DFT results

B3 MgTe / r2SCAN meta-GGA / crystal density: 3.73 g/cm3 / energy above the convex hull of competing phases: -525 meV atom⁻¹ / cohesive energy per atom: 3.05 eV per atom [experiment: MgTe (phase not stated): density 3.86 g/cm³, cohesive energy 571 kJ/mol (heats of formation)]
LiBC (P6_3/mmc), temperature: 300 / Boltzmann equation in r2SCAN / Tr(κL)/3 (r2SCAN, T = 300 K): 94.9 W/(m K) / lattice thermal conductivity along the least conductive direction at room temperature (BTE, r2SCAN): 27.02 W/(m K) / lattice thermal conductivity anisotropy ratio κ_max/κ_min at room temperature (BTE, r2SCAN): 4.77 / r2SCAN BTE mode-averaged phonon linewidth normalized by frequency at room temperature: 0.70 % / wave-like tunneling fraction of the lattice thermal conductivity at room temperature from the Boltzmann transport equation with r2SCAN: 0.40 %
ZnBe4Te5 (I-4), temperature: 300 / r2SCAN meta-GGA / max. principal κL (300 K, BTE, r2SCAN): 22.33 W/(m K) / isotropic average of the lattice thermal conductivity tensor at room temperature without isotopic disorder (phonon Boltzmann equation, r2SCAN meta-GGA): 25.39 W/(m K) / Γ_4ph/Γ_total of heat-carrying phonons at room temperature (r2SCAN, BTE): 6.0 % / phonon mean-free-path at a normalised accumulated thermal conductivity of 0.5 at room temperature (Peierls–Boltzmann equation, r²SCAN): 177.3 nm / r2SCAN-BTE κl ∥ a at room temperature: 22.33 W/(m K) / κph(300 K) parallel to b from the Peierls–Boltzmann equation at the r²SCAN level: 22.33 W/(m K)
CoNi3Be5 (Cmmm) / r2SCAN meta-GGA / modulus of rigidity: 134 GPa / E: 327 GPa
Ca3Bi2O8 (101) surface (I4_1/a) / r2SCAN meta-GGA / ionization energy: 5.49 eV
Fe2Pt2O7 (P-1) / r2SCAN+U / highest magnetic moment on any atom: 3.84 μB / μ_0M_s: 0.00 T / energy change from FM to the most stable non-FM ordering: -113 meV per magnetic atom
rock-salt LaN (Fm-3m) / r2SCAN+rVV10 / bulk modulus B0: 135 GPa [experiment: bulk modulus 135.5 GPa (powder, high-pressure XRD)]
Ag5Mn4Ga5CrTe15 (Cm) / r2SCAN meta-GGA / formation enthalpy: -0.37 eV per atom